{"compound": "PbO", "space_group": "Pmn21", "system": "on the lattice of SnO", "method": "GW (G0W0@PBE)", "calculated bandgap energy [eV]": 1.95, "observed": "unstrained PbO (phase not stated): band gap = 2.8 eV"}
{"compound": "HfSnO4", "space_group": "I41md", "method": "optB86b-vdW", "calculated bandgap energy [eV]": 2.05}
{"compound": "HfW3O8", "space_group": "C2/m", "method": "revPBE", "calculated bandgap energy [eV]": 0.00}
{"compound": "Cs3Bi2", "space_group": "C2/c", "system": "+1% uniaxial strain along [100]", "method": "PBE", "calculated bandgap energy [eV]": 0.00}
{"compound": "α-quartz GeO2", "space_group": "P3121", "system": "+1.5% uniaxial strain along [11-20]", "method": "HSE06", "calculated bandgap energy [eV]": 5.05, "observed": "unstrained GeO2 (hexagonal, quartz type, P3121): band gap = 6.6 eV"}
{"compound": "YGaN2", "space_group": "P-4m2", "method": "PBE", "calculated bandgap energy [eV]": 0.39}
{"compound": "Cd2SeTe", "space_group": "R3m", "method": "B3LYP", "calculated bandgap energy [eV]": 1.25}
{"compound": "NaCuHfN2", "space_group": "P-4m2", "method": "GW (G0W0@LDA)", "calculated bandgap energy [eV]": 1.04}
{"compound": "PdNi3", "space_group": "Cmmm", "system": "-3.6% biaxial strain in the (100) plane", "method": "PBE", "calculated bandgap energy [eV]": 0.00}
{"compound": "BaMnPBi", "space_group": "I4/mmm", "method": "revPBE", "calculated bandgap energy [eV]": 0.00}
{"compound": "Ba2Hg3As2O2", "space_group": "I4/mmm", "method": "r2SCAN", "calculated bandgap energy [eV]": 0.00}
{"compound": "α-GaN", "method": "HSE06", "calculated bandgap energy [eV]": 3.23, "observed": "band gap = 3.4 eV (bulk)"}
{"compound": "ordered Ga0.5Al0.5As0.5Sb0.5", "space_group": "R3m", "method": "PBE", "calculated bandgap energy [eV]": 0.24}
{"compound": "diamond cubic Si", "method": "PBE", "calculated bandgap energy [eV]": 0.65, "observed": "band gap = 1.14 eV (undoped)"}
{"compound": "alpha-NaAlO2", "space_group": "R-3m", "system": "+2.4% biaxial strain in the (0001) plane", "method": "GLLB-SC", "calculated bandgap energy [eV]": 7.87}
{"compound": "WSSe", "system": "sheet", "method": "HSE06", "calculated bandgap energy [eV]": 2.40}
{"compound": "L10 PtFe", "space_group": "P4/mmm", "method": "LDA (VWN)", "calculated bandgap energy [eV]": 0.00}
{"compound": "2H-AlP", "method": "HSE06", "calculated bandgap energy [eV]": 2.86, "observed": "AlP (F-43m): band gap = 2.45 eV (300 K, indirect absorption edge)"}
{"compound": "PbCdTe2", "space_group": "P-6m2", "system": "at 3 GPa", "method": "rev-vdW-DF2", "calculated bandgap energy [eV]": 0.00}
{"compound": "ordered Sn0.25Ge0.75O2", "space_group": "C2/m", "system": "on the lattice of SnSi3O8", "method": "PBE0@PBE", "calculated bandgap energy [eV]": 6.27}
{"compound": "In7AlN8", "space_group": "Pm", "system": "-1% biaxial strain in the (001) plane", "method": "r2SCAN", "calculated bandgap energy [eV]": 0.35}
{"compound": "Pb6SSe5", "space_group": "C2/m", "method": "HSEsol", "calculated bandgap energy [eV]": 0.82}
{"compound": "GeBi2S4", "space_group": "R-3m", "method": "rev-vdW-DF2", "calculated bandgap energy [eV]": 0.00}
{"compound": "monoclinic K2SnBr6", "method": "PBEsol", "calculated bandgap energy [eV]": 1.71}